RuCu2Al3 in Fmm2 by r2SCAN → mean density of states in a window of roughly ±0.2 eV centred on E_F 0.423 states/eV per atom
tetragonal LiCuO in I4/mmm, No. 139, +2.25% shear, axes [110] and [001] by rigid-ion Morse (force field) → E_strained − E_unstrained -0.072 meV per atom, τ_shear -0.088 GPa
hexagonal Nb3Ni3GeSi2 in P-62m, No. 189, pressure: 12 GPa by PBEsol → volume per atom 12.9 A^3/atom
monoclinic FeCoB2 in P21/m, No. 11, +3% uniaxial deformation along [001] by MACE-MPA-0 (machine-learned potential) → volume per atom 7.9 A^3/atom
ilmenite-type NiTiO3, -2.4% uniaxial deformation along [1-100] by PBE → largest on-site spin moment 1.524 μ_B, E_strained − E_unstrained 4.268 meV per atom, σ_uniaxial (tensile > 0) -5.296 GPa [lab value: unstrained NiTiO3 (R-3): ordered moment 2.25 μB (for Ni)]
Pb2NbSnO6 in P4mm by PBEsol → theoretical band gap E_g 0.00 eV
orthorhombic ZrSi3O8 in Fmm2, No. 42 by PBE → theoretical band gap E_g 4.85 eV
rhombohedral LiOH in R3m, No. 160 by PBE+D3(BJ) → heat of formation -1.56 eV atom⁻¹ [lab value: LiOH (P4/nmm): formation enthalpy -487.23 kJ/mol, or -1.6833 eV/atom (298 K)]
tetragonal InPS4 in I-4, No. 82, +2% uniaxial deformation along [100] by MACE-MPA-0 (machine-learned potential) → volume per atom 25.8 A^3/atom [lab value: unstrained InPS4 (I-4): volume 23.87 Å³/atom (diffraction)]
δ-Al3Ni2 by PBEsol → unit cell dimension a 3.998 Å, lattice parameter c 4.874 Å, mass density 4.880 g/cc, ⟨d_NN⟩ 2.420 Å [lab value: a = 4.036, c = 4.897 Å (D5_13), density 4.9 g/cm³]
Cr2Nb2C3Si in P3m1, -0.5% biaxial strain in the (0001) plane by LDA → out-of-plane strain normal to (0001) 0.509 %
L12-ordered Fe3Pt by EAM (force field) → shear modulus (VRH average) 36.03 GPa, E_VRH 100.5 GPa, elastic constant C11 170.1 GPa, elastic constant C12 153.4 GPa, elastic constant C44 84.19 GPa, Poisson's ratio (Voigt–Reuss–Hill average) 0.395